Crystal, Symmetry, System, experiment, Method, Atomic volume [Å³ per atom]
orthorhombic CeCoGe3, Fmm2, -, CeCoGe3 (I4mm): volume 18.34 Å³/atom (diffraction), HSE06, 17.4
orthorhombic Ti3MoIr2, Cmmm, +0.5% (001) biaxial strain, -, r2SCAN, 15.0